DFT results

crystal & space group & system & functional & remark & result & measured \\
\hline
Ni3Zn2Si & P-3m1, trigonal & - & r2SCAN & - & bulk modulus 187 GPa & - \\
USiS & P4/nmm, tetragonal & - & r2SCAN & - & volume 20.3 Å³/atom & volume = 19.59 Å³/atom (diffraction) \\
CrSbSe3 (chromium antimony triselenide) & Pnma, orthorhombic & element: Cr & r2SCAN+U (U by linear response) & - & band gap by r2SCAN+U, with its own U and no V 0.58 eV & band gap = 0.7 eV (polycrystal, resistivity against temperature) \\
Be2HfS4 & P-3m1, trigonal & - & HSE06 & - & calculated band gap 1.74 eV & - \\
MnNi3Be4 & R-3m, rhombohedral & - & r2SCAN+rVV10 & - & formation energy -0.36 eV/atom & - \\
NaSr2LaTe4 & Pm, monoclinic & - & r2SCAN & - & density 4.81 g/cm³; energy above competing phases 28 meV/atom; cohesive energy 4.04 eV/atom & - \\
Na4Fe2SiAs4 & I-42m, tetragonal & - & r2SCAN & - & calculated least direct gap 0.60 eV & - \\
Eu2O2Br & C2/m & - & PBE & - & formation energy -2.77 eV/atom & - \\
LiYSb2 & P4/nmm, tetragonal & no spin & r2SCAN & - & bulk modulus 55 GPa & - \\
Ir2Pt2B & P6_3/mmc, hexagonal & - & r2SCAN & - & volume 13.2 Å³/atom & - \\
Li6TaNbS8 & F-43m, cubic & - & HSE06 & - & calculated least direct gap 3.91 eV & - \\
tapiolite-(Mn) (manganese(II) tantalate) & - & - & r2SCAN+U & - & calculated least direct gap 2.32 eV & - \\
CsKSn2 & C2/c & - & HISS & - & calculated band gap by HISS 1.47 eV; calculated excess of the least direct gap over the band gap by HISS 0.06 eV & - \\
RbAuCl4 (rubidium tetrachloroaurate(III)) & C2/c, monoclinic & - & PBE & - & net magnetic moment 0.00 μB/atom & - \\
CsAlGe2O6 & I4_1/a, tetragonal & - & r2SCAN+rVV10 & - & formation energy -2.32 eV/atom & - \\
Sc2W3O12 (scandium tungstate) & P622, hexagonal & - & r2SCAN & - & net magnetic moment 0.00 μB/atom & - \\
Cs2HgTe2 & Pbam, orthorhombic & - & PBE & - & volume 51.5 Å³/atom & - \\
KBa3SnSb & R3m, rhombohedral & - & r2SCAN+rVV10 & - & net magnetic moment 0.00 μB/atom & - \\
Cd2ZrSnO6 & R3, rhombohedral & - & r2SCAN & - & density 6.95 g/cm³; energy above competing phases 32 meV/atom; cohesive energy 4.99 eV/atom & - \\
SrPtIn2 & Cmcm, orthorhombic & - & r2SCAN & - & volume 24.6 Å³/atom & - \\
K3Fe2Ge2S8 & P-1, triclinic & - & r2SCAN & - & formation energy -0.86 eV/atom & - \\
LiCr2AsO6 & R3, rhombohedral & - & r2SCAN+U & - & largest atomic moment 2.40 μB; magnetisation 0.00 T; lead of parallel spins over the best other order -30 meV per magnetic atom & - \\
Mn5SiB2 & I4/mcm, tetragonal & - & r2SCAN & - & net magnetic moment 1.21 μB/atom & saturation moment per atom = 0.7662 μB (polycrystal, 5 K, SQUID magnetometry) \\
N2S3O2 & C2/c, monoclinic & - & r2SCAN+D4 & - & formation energy -0.15 eV/atom & - \\
SnH4 (tin(IV) hydride) & C2/c, monoclinic & - & HSE06 & - & calculated band gap 6.05 eV & - \\
Li4NiN2 & Cm & - & r2SCAN & - & net magnetic moment 0.29 μB/atom & - \\
Rb2CoMnS4 & C2, monoclinic & - & r2SCAN & - & density 3.22 g/cm³; energy above competing phases -2 meV/atom; cohesive energy 3.68 eV/atom & - \\
K2Fe(SO4)F2 & P-1, triclinic & - & r2SCAN+U & the magnetic order is undecided & net magnetic moment 0.40 μB/atom & - \\
BeIn2S4 & Fd-3m, cubic & - & r2SCANh & - & calculated band gap 2.33 eV & - \\
BaCrRuH6 & Cc, monoclinic & - & r2SCAN & - & net magnetic moment 0.00 μB/atom & - \\
S2Br2 & Aea2 & - & r2SCAN+rVV10 & - & volume 30.2 Å³/atom & volume = 30.02 Å³/atom (diffraction) \\
Cs2CuSbCl6 & Fm-3m & - & r2SCAN+rVV10 & - & formation energy -1.56 eV/atom & - \\